Computed values

Li2O2 in Pnnm | r²SCAN (remark: without LO-TO splitting) | highest phonon wavenumber at q = 0 (without LO–TO splitting): 881 1/cm [experimental value: Li2O2 (P63/mmc): highest zone-centre phonon 790 cm⁻¹ (powder, Raman)]